## Mg<sub>3</sub>Hg<sub>4</sub>Se<sub>7</sub> (space group R3m), ordered, space group R3m, 29% unlike pairs
HSE results
computed E<sub>g</sub>^dir: 0.623 eV
energy relative to the R3m ordering with 14% unlike pairs: 0.869 meV/atom

## Hg<sub>2</sub>Cd<sub>2</sub>SeTe<sub>3</sub> (space group P3m1)
GGA-PBEsol results
average volume per atom: 33.0 Å³/atom

## Si3C2Sn (space group P3m1), +1.5% biaxial strain in the (0001) plane
DFT-LDA results
density of states N(E) averaged over approximately E<sub>F</sub> ± 0.4 eV: 0.118 states/eV per atom

## C14H10In2Cl4O4 (space group P-1)
vdW-DF3-opt2 results
remark: doubtful
hole effective mass (harmonic mean over directions): 4.967 m_e

## BiPOS<sub>2</sub> (space group P4/nmm)
rev-vdW-DF2 results
average volume per atom: 18.2 Å³/atom

## Sc<sub>3</sub>In<sub>2</sub>N<sub>5</sub> (space group Immm), (100)-plane biaxial strain: -1.5%
r²SCAN results
lattice constant a: 3.257 Å
b lattice parameter: 4.512 Å
length of lattice vector c: 15.84 Å
volumetric mass density: 6.202 g/cm3
nearest-neighbor distance averaged over all atoms: 2.235 Å
shortest Sc–neighbor distance in the first coordination shell: 2.202 Å

## CoNiCu (space group I4mm)
MACE-MPA-0 (machine-learned potential) results
G<sub>Hill</sub>: 78.41 GPa
aggregate Young's modulus Y (VRH): 204.1 GPa
energy per atom referenced to the P4/nmm structure: 98.91 meV/atom
Poisson's ratio from the Hill-averaged bulk and shear moduli: 0.302
polycrystalline longitudinal sound velocity: 5.579 km s⁻¹
transverse acoustic velocity v<sub>T</sub> in polycrystalline form: 2.973 km s⁻¹

## Co<sub>6</sub>PdRu (space group Pmm2)
r²SCAN results
density of states N(E) averaged over approximately E<sub>F</sub> ± 0.2 eV: 0.863 states/eV per atom
spin polarisation in the vicinity of the Fermi level: -52.64 %
largest local spin magnetic moment μ<sub>spin</sub>: 1.965 μ_B

## SrAg<sub>2</sub>SiO<sub>3</sub>Se (space group P1)
DFT-LDA results
hole effective mass (harmonic mean over directions): 0.647 m_e

## VTl2F4 (space group I4/mmm)
PET-OMat-S (machine-learned potential) results
lowest zone-centre optic mode frequency (negative when imaginary): 32.79 cm⁻¹

## Au<sub>4</sub>NiCd (space group P4/mmm)
MACE-MPA-0 (machine-learned potential) results
E<sub>f</sub>: -0.02 eV per atom

## CsSnSb (space group P6<sub>3</sub>mc)
MACE-MPA-0 (machine-learned potential) results
average volume per atom: 41.7 Å³/atom

## AgCu<sub>2</sub>AsTe<sub>4</sub> (space group I-42m)
r²SCAN results
lattice constant a: 6.159 Å
length of lattice vector c: 11.81 Å
volumetric mass density: 6.081 g/cm3
nearest-neighbor distance averaged over all atoms: 2.593 Å

## CuIr<sub>7</sub> (space group Fm-3m)
r²SCAN results
average volume per atom: 14.0 Å³/atom

## BTe (space group Fmm2), shear strain of +3.38% between the [010] and [100] directions
M08-HX results
remark: doubtful: the k-points may have missed a band edge, or a crossing of bands
computed E<sub>g</sub>: 3.79 eV

## Nb2Mn3Pt (space group P63/mmc)
r²SCAN-L results
computed E<sub>g</sub>: 0.00 eV

## L12 Mn3Ge (space group Pm-3m), +1.6% biaxial strain in the (111) plane, other dimensions held
GGA-PBEsol results
density of states N(E) averaged over approximately E<sub>F</sub> ± 0.2 eV: 1.196 states/eV per atom
mean magnitude of the group velocity on the Fermi surface: 1.808 10⁵ m/s
spin polarisation in the vicinity of the Fermi level: 55.04 %
largest local spin magnetic moment μ<sub>spin</sub>: 1.720 μ_B
strain energy: 8.711 meV/atom
average in-plane stress (tensile positive): 7.427 GPa
observed: unstrained Mn3Ge (Pm-3m): ordered moment 0.87 μB (powder, for Mn, saturation magnetisation per Mn)

## MgSc<sub>2</sub>SnO<sub>6</sub> (space group P-6m2)
SevenNet-0 (machine-learned potential) results
lowest zone-centre optic mode frequency (negative when imaginary): -76.20 cm⁻¹

## Pd<sub>5</sub>AuIn<sub>4</sub> (space group P4/mmm), (100)-plane biaxial strain: +1%
MACE-MPA-0 (machine-learned potential) results
average volume per atom: 17.7 Å³/atom

## Y4Pt3Ga (space group Pmm2), +2% biaxial strain in the (001) plane
DFT-LDA results
density of states N(E) averaged over approximately E<sub>F</sub> ± 0.2 eV: 0.660 states/eV per atom

## Pb3CdBi (space group P21/m)
BEEF-vdW results
average volume per atom: 32.2 Å³/atom

## Ag<sub>6</sub>AlSn<sub>3</sub> (space group Cm)
PET-OMAD-S (machine-learned potential) results
average volume per atom: 19.5 Å³/atom

## LaCrC2 (space group Amm2), spins parallel
AM05 results
largest local spin magnetic moment μ<sub>spin</sub>: 1.071 μ_B

## BaCu3O4 (space group Cmmm), +2.25% uniaxial strain along [001]
GGA-PBEsol results
remark: doubtful
magnetic moment per atom: 0.05 Bohr magnetons per atom